Simulation summary

Crystal & Space group & Case & Functional & Result & measured \\
\hline
Cd2SSe & P3m1 & - & DFT-PBEsol & second-order elastic constant C$_{33}$ 90.35 GPa; second-order elastic constant C$_{44}$ 14.14 GPa & - \\
orthorhombic Ni$_{4}$B$_{3}$ & - & biaxial ε$_{∥}$ = -1%, (001) plane & DFT-r2SCAN & length of lattice vector a 11.72 Å; cell length b 2.950 Å; c 6.579 Å; D$_{calc}$ 7.800 g/cc; mean distance to the closest neighbouring atom 1.978 Å; d$_{min}$(Ni–first shell) 1.991 Å & Ni4B3 (Pnma): a = 11.954, b = 2.982, c = 6.568 Å (diffraction, on the paper's own axes); unstrained Ni4B3 (o-Ni4B3, orthorhombic, Pnma): density 7.55 g/cm³ \\
aluminium antimonide & Cmcm & - & HSE03 & calculated band gap 0.00 eV & AlSb (F-43m): band gap 1.58 eV (indirect) \\
γ-copper monobromide & - & biaxial ε$_{∥}$ = +1%, (111) plane & DFT-PBE & lowest zone-center optical phonon frequency (negative if imaginary) 117.4 1/cm & - \\